Simulation summary

Calculations on 4H-SiC (P63mc) (at 4 GPa) with GGA-PBE yield a volume of 10.3 Å^3/atom. Experimentally, SiC (R3m) at ambient pressure has a volume of 10.33 Å³/atom (diffraction). With GGA-PBEsol, we obtain for orthorhombic BTO a relative total energy (P4mm phase taken as zero) of -1.03 meV atom⁻¹. With DFT-LDA, we obtain for ZrTa2NbN4 (P2/m) (remark: doubtful: it includes the strain energy of another functional's geometry) a formation energy from the elements of -1.57 eV per atom. With PET-MAD-S 1.6 (machine-learned potential), we obtain for HfZrO4 (I41/a) (-0.8% uniaxial strain along [001]) a volume of 11.1 Å^3/atom. With GGA-PBEsol, we obtain for V2GeO (Cmmm) (at 8 GPa) a density of states within about 0.2 eV of the Fermi energy of 0.626 states/eV per atom. With GGA-PBE, we obtain for Mg2ZnO3 (P-6m2) (+1% biaxial strain in the (0001) plane) a conduction-band effective mass of 0.29 m₀. Calculations on a 2D form of lead selenide (on the lattice of SnSe) with GGA-PBEsol yield a mean nearest-neighbour distance of 2.805 angstrom, a vertical distance between the top and bottom atoms of 2.821 angstrom and an avg. NN distance at the Pb site (5 neighbors) of 2.956 angstrom. Calculations on Sn5S7Se3 (P3m1) with PBE+D3(BJ) yield a mass per unit volume of 4.983 g/cm³, a mean nearest-neighbour distance of 2.624 angstrom, a unit-cell edge length a of 3.720 angstrom, a unit cell dimension c of 29.34 angstrom and an avg. NN distance at the Sn site (6 neighbors) of 2.628 angstrom.